HSE06 run on Au2 Ba1 Sn1 Te4 (I222, No. 23) finished: calculated band gap = 0.39 eV
r2SCAN run on Ga16 Hf6 Rh7 (Fm-3m, No. 225) finished: interband ε2 (0.5 eV) = 60, interband ε2 (0.75 eV) = 28, interband ε2 (1 eV) = 32, interband ε2 (1.25 eV) = 20, interband ε2 (1.5 eV) = 18, interband ε2 (2 eV) = 20
r2SCAN run on Ag5 I1 O6 (R-3c, No. 167) finished: r2SCAN gap without the coupling = 0.31 eV [experiment: band gap = 1.4 eV (optical)]
r²SCAN+rVV10 run on B2 C8 N8 Zn1 (P-3m1, No. 164) finished: hole mass (in the ab plane) = 4.7 m_e, hole mass (along c) = 23 m_e
r2SCAN run on Ti4N3 (C2/m) finished: volume = 10.7 Å³/atom
r2SCAN run on Ca4 Ga5 Zn3 (Pm, No. 6) finished: resistivity times mean free path along worst axis = 34.0 ×10⁻¹⁶ Ω m²
r2SCAN run on Fe1 Hf3 Si3 (C2/m, No. 12) finished: nearest neighbours (Fe–Si) = 2.25 Å, nearest neighbours (Si–Si) = 2.40 Å, nearest neighbours (Hf–Si) = 2.68 Å
r²SCAN+U run on Ba2NiIrO6 (Fm-3m) finished: volume = 13.1 Å³/atom
r2SCAN run on ZrTi2Ga (P2/m) finished: mean Bader basin volume (Zr) = 17.8 Å³, mean Bader basin volume (Ti) = 15.8 Å³, mean Bader basin volume (Ga) = 22.7 Å³
r2SCAN run on O12 Pd3 Rh4 Sr1 (Im-3, No. 204) finished: interband ε2 (0.5 eV) = 25, interband ε2 (0.75 eV) = 9.8, interband ε2 (1 eV) = 4.6, interband ε2 (1.25 eV) = 2.7, interband ε2 (1.5 eV) = 4.8, interband ε2 (2 eV) = 7.0
r2SCAN run on AgInO(SO4) (C2/c) finished: volume = 13.3 Å³/atom
r2SCAN run on K2TeOF4 (Cmcm) finished: electrons per atom (filled shells, O 2p) = 5.0, band centre from the valence band top (filled shells, O 2p) = -0.72 eV, electrons per atom (filled shells, F 2p) = 5.7, band centre from the valence band top (filled shells, F 2p) = -3.01 eV